According to r²SCAN, Ca2TiSe4 (Pbca) has a volume of 26 Å³/atom. According to r2SCAN+U, SrCa2MnAsF5 (P63mc) has a shear modulus of 32 GPa and a Young's modulus of 84 GPa. At the r²SCAN level, Co2TlS2 (I4/mmm) (spin polarization neglected) shows a volume of 18 Å³/atom. In the lab, Co2TlS2 (I4/mmm) shows a volume of 18.13 Å³/atom (diffraction). According to the RPA on the spins' coupling (on r2SCAN+U's orbitals), Li4Mn(PO4)P (P-421m) has a lead of parallel spins by the RPA of -298 meV per magnetic atom. At the PET-MAD, harmonic, on a structure that the potential relaxed and DFT didn't level, Zn3BN3 (P6_3/m) shows a lowest optical phonon at Γ (negative if imaginary) by a learned potential of 76 cm⁻¹, a highest phonon at Γ without the LO shift by a learned potential of 1161 cm⁻¹, a lowest phonon among the waves that double the cell (negative if imaginary) by a learned potential of 41 cm⁻¹, a most imaginary phonon (negative, or 0 if there is none) by a learned potential of 0 cm⁻¹, a top of the phonon spectrum by a learned potential of 1214 cm⁻¹ and a mean phonon frequency by a learned potential of 448 cm⁻¹. According to r2SCAN+rVV10, AuCuSe (Pbcm) has a volume of 20 Å³/atom. According to r²SCAN, the (113) surface of Sn2Ru4TaLu (P4/mmm) has a surface energy of 1.9 J/m2. At the HSE level, garnet-type Ca3Ge3V2O12 shows a theoretical least direct gap of 3.27 eV. At the r²SCAN level, LiBeGe14Bi (F-43m) shows a shear modulus of 47 GPa and a Young's modulus of 113 GPa. At the r2SCAN+rVV10 level, Pd6Hg9ZnTe2 (P-4m2) shows a bulk modulus of 90 GPa. According to r2SCAN+rVV10, LaHfO6As (Pbcn) has a volume of 13 Å³/atom. At the r2SCAN+rVV10 level, NiFe3Ce2 (R-3m) shows a density of 8.90 g/cm³, an energy above competing phases of 118 meV/atom, a cohesive energy of 4.74 eV/atom and a states at Fermi level of 1.12 per eV per atom. According to r²SCAN, ZnCu2SiSeS3 (Cm) has a density of 4.41 g/cm³, an energy above competing phases of 10 meV/atom and a cohesive energy of 3.79 eV/atom. According to r2SCAN+rVV10, SnTl4S3 (P4/ncc) has a formation energy of -0.4 eV/atom. According to r2SCAN+rVV10, Zn3Hg2Te5 (C2) has a density of 6.72 g/cm³, an energy above competing phases of 4 meV/atom and a cohesive energy of 2.29 eV/atom. At the r²SCAN level, Al4CoFe3 (P4/mmm) shows a formation energy of -0.3 eV/atom. At the r²SCAN level, Mg2Si2As3P (C2) shows a density of 3.29 g/cm³, an energy above competing phases of 2 meV/atom and a cohesive energy of 3.54 eV/atom. At the r²SCAN level, MgInSi (P21/c) shows a volume of 22 Å³/atom. At the r2SCAN+rVV10 level, GeBPO5 (P2_1/c) shows a magnetic moment of 0.0 μB/atom. At the r2SCAN+rVV10 level, InAsSe3 (C2/m) shows a magnetic moment of 0.0 μB/atom. At the r2SCAN+rVV10 level, SnLi2Te3 (Cmc2_1) shows a magnetic moment of 0.0 μB/atom. According to r²SCAN, ScMnO3 (Cc) has a lead of the best altermagnetic order over the best other of -32.2 meV per magnetic atom. At the r2SCAN+U level, CrP2O7 (P-1) shows a theoretical least direct gap of 0.41 eV. According to r2SCAN+rVV10, IrSbTe4 (P6_3/mmc) has a magnetic moment of 0.0 μB/atom.